1. potassium iron germanide (KFe12Ge6) (P-62m): DFT (r2SCAN) V/N 15.4 Å³ per atom
2. lithium strontium copper oxide (LiSr7Cu24O32) (Cmm2): r2SCAN+U V/N 13.1 Å³ per atom
3. MoZn4In7Sn4P15Cl (P1): r2SCANh V/N 23.9 Å³ per atom
4. calcium palladium boride (Ca2Pd6B) (Fm-3m): DFT (r2SCAN) V/N 15.9 Å³ per atom
5. manganese cobalt boride (MnCo3B4) (Pm): DFT (r2SCAN) V/N 7.8 Å³ per atom
6. BaSr2La2YTe6 (P-3m1): r2SCAN+rVV10 V/N 35.1 Å³ per atom
7. KSr2YPtZn3 (Cm): r2SCAN+rVV10 V/N 32.6 Å³ per atom
8. indium aluminum phosphide (In2AlP3) (Imm2): hybrid DFT (HSE06) V/N 23.8 Å³ per atom
9. KWO3F (P-6): DFT (r2SCAN) V/N 16.0 Å³ per atom
10. sodium metaphosphate (C2/c): DFT (r2SCAN) V/N 13.1 Å³ per atom [experiment: NaPO3 (P21/c): volume = 13.00 Å³/atom (diffraction)]
11. NdYB2N4 (R32): DFT (r2SCAN) V/N 11.7 Å³ per atom
12. M'-yttrium tantalate (P2/c): hybrid DFT (HSE06) V/N 12.3 Å³ per atom [experiment: volume = 12.21 Å³/atom (diffraction)]
13. Co5Ir2Pd8 (I4/m): DFT (r2SCAN) V/N 13.7 Å³ per atom
14. V6CN (P-1): DFT (r2SCAN) V/N 11.5 Å³ per atom
15. scandium zirconium nitride (Sc13Zr3N16) (I4/mmm), without spin polarization: DFT (r2SCAN) V/N 11.5 Å³ per atom
16. lanthanum scandium oxide (La3ScO) (Pm-3m): r2SCAN+rVV10 V/N 26.6 Å³ per atom
17. hafnium germanate (I-4): DFT (r2SCAN) V/N 10.4 Å³ per atom [experiment: HfGeO4 (I41/a): volume = 10.34 Å³/atom (diffraction)]
18. Cu2Ga2Al4TeS9 (P1): DFT (r2SCAN) V/N 21.1 Å³ per atom
19. magnesium rhodium platinum arsenide (Mg4Rh6PtAs6) (Im-3m): DFT (r2SCAN) V/N 15.8 Å³ per atom
20. magnesium nickel boride (Mg3Ni20B6) (Fm-3m): DFT (r2SCAN) V/N 9.9 Å³ per atom [experiment: volume = 10.18 Å³/atom (diffraction)]
21. Ca9(O2)(OH)16 (C2/m): DFT (r2SCAN) V/N 11.2 Å³ per atom
22. CBTS (C222_1): DFT (r2SCAN) V/N 24.3 Å³ per atom
23. BiCuS2 (Pnma): rev-vdW-DF2 V/N 22.0 Å³ per atom [experiment: volume = 21.85 Å³/atom (diffraction)]
24. BeSiSb2 (I-42d): DFT (r2SCAN) V/N 24.6 Å³ per atom
25. zinc titanium nitride (ZnTi28N35) (I4/m): DFT (r2SCAN) V/N 10.1 Å³ per atom
26. manganese thorium uranium nitride (Mn2ThU7N16) (Amm2): DFT (r2SCAN) V/N 12.4 Å³ per atom
27. lanthanum bismuth niobium oxide (La12BiNb3O28) (Pm): hybrid DFT (HSE06) V/N 15.2 Å³ per atom
28. intermetallic Nd3Mn4Sn4 (Immm): DFT (r2SCAN) V/N 23.8 Å³ per atom
29. barium aluminum niobate (R-3m): DFT (r2SCAN) V/N 13.4 Å³ per atom
30. Ag24(AsO4)7(PO4) (P-4): hybrid DFT (HSE06) V/N 15.5 Å³ per atom
31. Ba5Nb3O13 (P-3): DFT (r2SCAN) V/N 18.8 Å³ per atom
32. ThCuGeN (P4/nmm): DFT (r2SCAN) V/N 17.7 Å³ per atom